Calculated properties

crystal  symmetry  case  method  remark  result  experiment
Sn3GeO8  #71  -  HSE06@PBE  -  computed band gap Eg 2.72 eV  -
Ni2CoIrSi4  #6  -  PET-OMat-S (machine-learned potential)  -  cell volume per atom 12.8 Å^3/atom  -
B27 titanium monosilicide  -  -2.25% biaxial strain in the (001) plane, other dimensions held  PET-OMat-S (machine-learned potential)  -  strain energy per atom 17.39 meV atom⁻¹; mean in-plane stress (negative in compression) -8.712 GPa  -
GeSi2N4  #160  at 4 GPa  TPSS  -  electron effective mass 0.36 m_0  -
TiHfGe2  #65  -  DFT (PBEsol)  -  cell volume per atom 16.9 Å^3/atom  -
SiGe5N8  #6  -0.5% uniaxial strain along [010]  DFT-LDA  -  electron effective mass 0.33 m_0  -
BeCdZn6S8  P-42m  -  DFT (PBE)  -  direction-averaged hole mass mh (harmonic mean) 0.413 m_0; Hill-averaged shear modulus GH 32.29 GPa; Hill Young's modulus EH 83.91 GPa; elastic stiffness c11 96.25 GPa; elastic stiffness c12 55.26 GPa  -
h-boron nitride  #194  -2% uniaxial strain along [11-20]  rev-vdW-DF2  doubtful  direction-averaged hole mass mh (harmonic mean) 0.938 m_0  -
W2S3Se  #8  at 4 GPa  PBE0@PBE  -  computed lowest direct band-gap energy E_dir 2.603 eV  -
SnAgCa2  #38  -  DFT (PBE)  -  electronic DOS in a window of about ±0.2 eV centered on the Fermi energy 0.484 states/eV per atom  -
Cu8O3S  #111  -  DFT (PBEsol)  -  unit cell dimension a 4.334 Å; cell length c 8.956 Å; mass density 5.809 g/cc; average distance from each atom to its closest neighbor 1.856 Å  -
SnHfPb2O6  #25  +3.6% biaxial strain in the (001) plane, other dimensions held  DFT (PBEsol)  -  average distance from each atom to its closest neighbor 2.165 Å; smallest first-neighbour distance of oxygen 1.997 Å; longest O bond length in the first coordination shell 2.158 Å  -
Ta2AgLiO6  #155  +3% biaxial strain in the (0001) plane  DFT (PBEsol)  -  strain energy per atom 13.95 meV atom⁻¹; mean in-plane stress (negative in compression) 6.473 GPa  -
In4NPAs2  Cm  -1% biaxial strain in the (001) plane  DFT (PBE)  -  cell volume per atom 24.6 Å^3/atom  -
GaIn3Se4  #156  -  PBE+D3(BJ)  -  direction-averaged hole mass mh (harmonic mean) 0.124 m_0; Hill-averaged shear modulus GH 14.96 GPa; Hill Young's modulus EH 37.94 GPa; elastic stiffness c11 67.24 GPa; elastic stiffness c12 20.90 GPa  -
2H-gallium monosulfide  -  -  PBE+D3(BJ)  -  mass density 3.918 g/cc; average distance from each atom to its closest neighbor 2.342 Å; unit cell dimension a 3.592 Å; cell length c 15.44 Å; average distance from the S site to its 3 nearest neighbors 2.342 Å  density = 3.86 g/cm³ (298 K), a = 3.59 Å
VNbTi2Si4  #47  -3% biaxial strain in the (001) plane  PET-MAD-S 1.6 (machine-learned potential)  -  strain energy per atom 13.98 meV atom⁻¹; mean in-plane stress (negative in compression) -5.351 GPa  -
HfY2GeO7  #8  at 2.5 GPa  r2SCAN meta-GGA  doubtful  direction-averaged hole mass mh (harmonic mean) 8.959 m_0  -
Al2NiTi  #225  -  EAM (force field)  -  cell volume per atom 15.8 Å^3/atom  -
MgTe3  #113  -  HSE06@PBE  -  computed band gap Eg 0.99 eV  -
MgTi4O8  R-3m  +1.6% biaxial strain in the (0001) plane  DFT (PBEsol)  -  computed band gap Eg 0.00 eV  -
carbon  #206  -1.2% biaxial strain in the (110) plane  SevenNet-l3i5+D3(BJ) (machine-learned potential)  -  cell volume per atom 5.4 Å^3/atom  unstrained C (Fd-3m): volume = 5.67 Å³/atom (diffraction)
Cu6Sb3As  R-3m  -  r2SCAN meta-GGA  -  ΔEf 0.21 eV per atom  -
silicon(IV) oxide  #1  +0.5% biaxial strain in the (001) plane  DFT (PBEsol)  -  electron effective mass 0.58 m_0  SiO2 (amorphous): electron mass = 0.5 m_e (film, tunnelling effective mass, thermally grown thin oxide, Fowler-Nordheim tunnelling)
caesium silver antimony iodide  #123  +2.4% biaxial strain in the (100) plane  DFT (PBEsol)  -  cell length c 12.37 Å; mass density 4.794 g/cc; average distance from each atom to its closest neighbor 3.151 Å; smallest first-neighbour distance of iodine 2.914 Å; longest I bond length in the first coordination shell 3.175 Å; relative change in the (100) interplanar spacing -1.237 %  -
AlLiPI  #186  +1% biaxial strain in the (0001) plane  DFT (PBEsol)  -  computed band gap Eg 0.00 eV  -
Al2TlCP  #99  -  DFT-LDA  without LO-TO splitting  highest phonon wavenumber at q = 0 (without LO–TO splitting) 629 1/cm  -
BC2N  #17  -  HSE06@PBE  -  computed band gap Eg 3.38 eV  BC2N (phase not stated): band gap = 2.0 eV
Ge2Si5C  #25  +3.6% shear strain between [010] and [001]  DFT (PBEsol)  -  average distance from each atom to its closest neighbor 2.157 Å; smallest first-neighbour distance of silicon 1.914 Å; longest Si bond length in the first coordination shell 2.445 Å  -
Cr3PrB3  #194  -  DFT (PBE)  -  cell volume per atom 13.4 Å^3/atom  -
HfZrGeN  #160  -  PET-MAD-S 1.6 (machine-learned potential)  -  cell volume per atom 15.6 Å^3/atom  -
Mo2WS4Se2  #156  +0.75% uniaxial strain along [1-100]  GFN1-xTB (tight binding)  doubtful: it relaxed to a cell whose proportions differ from the given one's by over 8%  computed lowest direct band-gap energy E_dir 0.539 eV  -